Na2Lu2S3O in C2, No. 5 / DFT (PBEsol) (remark: doubtful: the cell's symmetry or starting geometry may have kept it from a lower structure) / mean atomic volume: 18.9 Å³ per atom
CaMgCu2P2 in P-3m1 / DFT (r2SCAN) / mean atomic volume: 16.7 Å³ per atom
LaScTiIr2 in I-4m2, No. 119 / MACE-MPA-0 (machine-learned potential) / mean atomic volume: 21.3 Å³ per atom
In3GaSe3S in Pmc2_1, No. 26 / rVV10 / mean atomic volume: 28.7 Å³ per atom
CdGaAsSe in R3m, No. 160 / PET-OMat-S (machine-learned potential) / mean atomic volume: 26.6 Å³ per atom
ScHfZn2 in Fm-3m, No. 225 / PET-OMAD-S (machine-learned potential) / mean atomic volume: 17.6 Å³ per atom
LaNbMnGe2 in I-4m2, No. 119 / PET-OMat-S (machine-learned potential) / mean atomic volume: 20.2 Å³ per atom
CaV3O8 in C2/m, No. 12 / r2SCAN+rVV10 / mean atomic volume: 13.1 Å³ per atom
Ca2La2AlGaS8 in Pm / SevenNet-l3i5 (machine-learned potential) / mean atomic volume: 23.8 Å³ per atom
tetragonal Ba2CaReO6 / PET-OMAD-S (machine-learned potential) / mean atomic volume: 14.4 Å³ per atom; vs experimental value: volume 14.56 Å³/atom (diffraction)
Ba2MoO4 in I4/mmm, No. 139 / CHGNet 0.3.0 (machine-learned potential) / mean atomic volume: 16.8 Å³ per atom
ordered Hf0.5Ti1.5Cu in P4mm, No. 99 / DFT (PBEsol) / mean atomic volume: 15.6 Å³ per atom
HfZrMoO6 in Cm, No. 8 / MACE-MPA-0+D3(BJ) (machine-learned potential) / mean atomic volume: 11.5 Å³ per atom
KNaAg2I4 in I222, No. 23 / DFT (r2SCAN) / mean atomic volume: 38.3 Å³ per atom
Zr2Cu3Ga in Fmmm, No. 69 / DFT (r2SCAN) / mean atomic volume: 15.8 Å³ per atom
NaBC in P-6m2, No. 187 / PET-OMAD-S (machine-learned potential) / mean atomic volume: 9.5 Å³ per atom
SrPdAuAsBi in P4/nmm / HSEsol / mean atomic volume: 23.2 Å³ per atom
Mn3Ni in P6_3/mmc, No. 194 / DFT (r2SCAN) / mean atomic volume: 10.3 Å³ per atom
SnGeSSe in P2_1/m, No. 11 / r2SCAN+rVV10 / mean atomic volume: 24.3 Å³ per atom
Na4H4Cl5F3 in Cm, No. 8 / hybrid DFT (HSE06) / mean atomic volume: 18.3 Å³ per atom
double perovskite La2CoPtO6 / PET-OMat-S (machine-learned potential) / mean atomic volume: 12.9 Å³ per atom
W2Ru2Cu3Ni in Fmmm / GAM / mean atomic volume: 13.3 Å³ per atom
W4Co8NiPt3 in I4/mmm, No. 139 / MACE-MPA-0 (machine-learned potential) / mean atomic volume: 12.7 Å³ per atom
Ca2Zn2SO3 in Pmm2, No. 25 / WC / mean atomic volume: 13.7 Å³ per atom